10-micron film of 2H BN doped to a level of 2 x 10^15 per cm³ / VASP (PBE) / BV: 4360 V / electron drift velocity at breakdown: 1.50 10⁷ cm/s / hole-initiated impact ionisation threshold (E_th,h): 7.24 eV
tetragonal Rb₃TaS₄ (space group P4̄2₁c) / r²SCAN+rVV10 / formation energy: -1.5 eV per atom
O in Al12Ga36N48 at +1% strain / our DFT code (r²SCAN, Freysoldt) / (+/−) transition level depth: -0.654 eV / correlation energy U of the defect center: 1.38 eV
YAH (yttrium monoaluminate) / r²SCAN+rVV10 / D_calc: 4.66 g/cm³ / E_compound − E_competing phases: 130 meV atom⁻¹ / crystal binding energy relative to isolated atoms: 6.91 eV per atom; vs measured: YAlO3 (orthorhombic, Pnma): density 5.35 g/cm³ (single crystal, undoped)
NpAl2 (space group Fd-3m) / the free ion's multiplets / free-ion μ_eff of the f ion at 300 K: 2.9 Bohr magnetons
tetragonal Li₂ZnO₂ (space group P4̄m2) / r2SCAN / formation energy: -1.8 eV per atom
tetragonal InSbO₄ (indium antimonate) (space group P4̄2₁m) / r²SCAN+rVV10 / E_compound − E_competing phases: 14 meV atom⁻¹
rhombohedral CeThO₄ (space group R3̄m) / r²SCAN+rVV10 / calculated band gap: 1.7 eV
half-Heusler ZrRhBi / r²SCAN+rVV10 / formation energy: -0.8 eV per atom
TiSnO4 (space group Cmmm) / r²SCAN+rVV10 / electron band mass: 0.80 m₀
monoclinic BaYF₅ (space group C2/c) / a learned potential, on slabs that it relaxed and DFT didn't / Wulff-averaged surface energy from slabs optimized by a machine learning interatomic potential without DFT relaxation: 0.62 J/m^2 / area fraction of the dominant facet family in the Wulff shape (MLIP-relaxed slabs, no DFT relaxation): 23 % / Wulff shape flatness (MLIP-relaxed slabs, no DFT relaxation): 1.14 / elongation of the equilibrium crystal shape from slabs relaxed with a machine-learned potential rather than DFT: 1.17 / Wulff shape sphericity (MLIP-relaxed slabs, no DFT relaxation): 0.92
delta-titanium(II) hydride (space group Fm3̄m), without spin polarization / r²SCAN+rVV10 / V/N: 7 Å3/atom; vs measured: TiH2 (Fm-3m): volume 7.42 Å³/atom (diffraction)